Calculated properties

According to HSE06, uranium nitride chloride (P4/nmm, tetragonal) has a maximum site-projected spin moment of 1.940 μ_B.

At the GAM level, neptunium trihydride (P-3m1, trigonal) (+1.2% biaxial strain in the (0001) plane) shows a maximum site-projected spin moment of 3.728 μ_B.

At the PBEsol level, CuMnGaS3 (P1, triclinic) (spins 90° spiral) shows a maximum site-projected spin moment of 4.119 μ_B and an energy difference ΔE with respect to the FM-initialised solution of -12.08 meV per Mn atom.

At the r2SCAN level, sodium manganese dioxide (P2/c, monoclinic) (-0.75% uniaxial strain along [001]) shows a maximum site-projected spin moment of 3.616 μ_B. Experimentally, unstrained NaMnO2 (C2/m) has an ordered moment of 2.92 μB (for Mn, neutron powder diffraction).

According to PBEsol, spinel nickel germanate has a maximum site-projected spin moment of 1.538 μ_B. As measured, it has an ordered moment of 2.2 μB (cubic, for Ni, 4.2 K).

At the HSE06 level, Mn2Cr3GaS8 (R-3m, rhombohedral) (remark: not the ground state) shows a maximum site-projected spin moment of 4.443 μ_B.

According to vdW-DF-cx, C10H14N4NiO10 (P-1, triclinic) (at 6 GPa) has a maximum site-projected spin moment of 1.540 μ_B.

According to HSE06, Sr2FeNbO6 (C2/m) (+1.2% uniaxial strain along [010]) (remark: not the ground state) has a maximum site-projected spin moment of 4.184 μ_B, an elastic strain energy of 1.334 meV per atom and a stress along the uniaxial loading direction (positive for tension) of 2.872 GPa.

At the PBEsol+U level, CaPuO4 (R-3m, rhombohedral) shows a maximum site-projected spin moment of 2.568 μ_B.

At the LDA level, ludlockite PbFe4As10O22 (-1% biaxial strain in the (001) plane) (remark: not the ground state) shows a maximum site-projected spin moment of 4.135 μ_B.

According to HSE06, Cr4AgHgSe8 (F-43m, cubic) (spins up-up-down-down) has a maximum site-projected spin moment of 2.886 μ_B and a total energy with respect to the solution started from parallel spins of 74.31 meV per Cr atom.

According to r2SCAN, Mg2VO3 (C2/m, monoclinic) has a maximum site-projected spin moment of 2.146 μ_B.